Simulation summary

orthorhombic ordered Hf<sub>0.25</sub>Zr<sub>0.75</sub>O<sub>2</sub> [Immm] / PET-OMat-S (machine-learned potential) / volume: 13.0 Å³/atom
orthorhombic GeSe, ε_[001] = -1.5%, uniaxial / DFT-LDA / volume: 21.3 Å³/atom; vs experiment: unstrained GeSe (Pnma): volume 22.57 Å³/atom (diffraction)
rock-salt HRb [Fm-3m], (001) in-plane biaxial strain of -1% / MACE-MPA-0 (machine-learned potential) / volume: 26.5 Å³/atom; vs experiment: unstrained HRb (Fm-3m): volume 27.35 Å³/atom (298 K, diffraction)
Ag4SbAs [P4mm], +3% uniaxial strain along [100] / PET-OMat-S (machine-learned potential) / volume: 20.5 Å³/atom
monoclinic ordered Ga<sub>0.75</sub>Al<sub>0.25</sub>Sb [Cc] / DFT (PBEsol) / volume: 28.7 Å³/atom
tetragonal Co<sub>6</sub>NbTi [P4/mmm], ε_[001] = -2%, uniaxial / DFT (PBEsol) / volume: 11.1 Å³/atom
trigonal Hf<sub>2</sub>N<sub>2</sub>S [P-3m1] / DFT (PBEsol) / volume: 14.0 Å³/atom
tetragonal CdPbS<sub>2</sub> [P4/mmm], at p = 1.5 GPa / DFT (PBE) / volume: 23.3 Å³/atom
BaSrZrSnO6 [F-43m], -1.2% biaxial strain in the (001) plane / rigid-ion Morse (force field) / volume: 13.9 Å³/atom
orthorhombic HfS<sub>8</sub>Sn<sub>3</sub> [Pmmm] / DFT (PBEsol) / volume: 22.3 Å³/atom
tetragonal Bi<sub>2</sub>Mn<sub>2</sub>O<sub>3</sub>Se<sub>2</sub> [I4/mmm], ε_[100] = +3%, uniaxial / PET-OMat-S (machine-learned potential) (remark: not the ground state) / volume: 18.1 Å³/atom
hexagonal AlC<sub>4</sub>SiTi<sub>6</sub> [P-6m2], at p = 2 GPa / DFT (PBE) / volume: 12.3 Å³/atom